Computed values

| crystal | symmetry | case | experiment | theory | remark | result |
|---|---|---|---|---|---|---|
| ordered Si<sub>0.25</sub>Ge<sub>0.75</sub> | No. 160 | (0001) biaxial strain, ε = -1.5% | - | GFN1-xTB (tight binding) | - | lowest optical-branch frequency at the BZ center (negative for an imaginary mode) 45.52 1/cm |
| TiPt<sub>2</sub>S<sub>2</sub>Se<sub>4</sub> | No. 12 | - | - | HSE06+D3(BJ) | - | calculated lowest direct band-gap energy E<sub>dir</sub> 0.548 eV; isotropic shear modulus μ (Hill approximation) 32.86 GPa; aggregate Young's modulus Y (VRH) 81.64 GPa; Poisson's ratio ν<sub>H</sub> in the Hill approximation 0.242 |
| PdNO<sub>2</sub>F<sub>6</sub> | No. 65 | under 1.5 GPa pressure | - | rVV10 | - | lowest optical-branch frequency at the BZ center (negative for an imaginary mode) -33.03 1/cm |
| SrGeNb<sub>2</sub>O<sub>8</sub> | No. 12 | - | - | N12 | - | volume 15.0 Å^3/atom |
| InAl<sub>3</sub>Ga<sub>3</sub>P<sub>4</sub>Sb<sub>3</sub> | No. 8 | - | - | HSE06 | - | calculated band-gap energy 0.94 eV |
| ordered Rb<sub>2</sub>S<sub>0.5</sub>Se<sub>0.5</sub> | No. 166 | - | - | r²SCAN-L | doubtful: it includes the strain energy of another functional's geometry | E<sub>form</sub> -1.19 eV atom⁻¹ |
| Sr2SnPbSi | Pm | +2.4% biaxial strain in the (010) plane | - | optB88-vdW | - | volume 33.2 Å^3/atom |
| ScC<sub>3</sub>O<sub>6</sub>H<sub>3</sub> | No. 160 | at the lattice parameters of YC<sub>3</sub>O<sub>6</sub>H<sub>3</sub> | - | r2SCAN | without LO-TO splitting | highest Γ-point phonon frequency 3057 1/cm |
| AuNbF<sub>6</sub> (gold niobium fluoride) | No. 225 | - | - | LAK | - | volume 21.4 Å^3/atom |
| Ni-Cu-Al compound Ni<sub>2</sub>Cu<sub>3</sub>Al<sub>3</sub> | No. 189 | - | - | r2SCAN | - | a 6.517 Å; c-axis lattice parameter 2.677 Å; theoretical density 6.560 g cm⁻³; average distance from each atom to its closest neighbor 2.463 Å |
| Ga4AlN4Sb | R3m | - | - | PET-OMAD-S (machine-learned potential) | without LO-TO splitting | highest Γ-point phonon frequency 668 1/cm |
| cubic AlP | - | (111) biaxial strain, ε = -1.5% | - | WC | - | volume 20.2 Å^3/atom |
| ScAuGe (scandium gold germanide) | No. 186 | +1% uniaxial deformation along [11-20] | unstrained ScAuGe (P63mc): volume = 18.34 Å³/atom (diffraction) | LDA | - | volume 17.9 Å^3/atom |
| ordered Ga<sub>0.2</sub>Al<sub>0.8</sub>N | No. 71 | under 6 GPa pressure | - | SCAN | - | calculated lowest direct band-gap energy E<sub>dir</sub> 4.264 eV |
| Y<sub>2</sub>InTaO<sub>7</sub> (yttrium indium tantalum oxide) | No. 40 | - | - | LDA | - | effective mass of electrons 0.55 m_0 |
| HfMo2N | Cmmm | on the lattice of HfTi2N | - | r2SCAN | - | DOS within ~0.2 eV of E<sub>F</sub> 0.766 states/eV per atom; mean magnitude of the group velocity on the Fermi surface 3.396 10⁵ m/s; ħω_p (directional average) 4.936 eV; (ρλ)_avg over directions 8.992 10⁻¹⁶ Ω m² |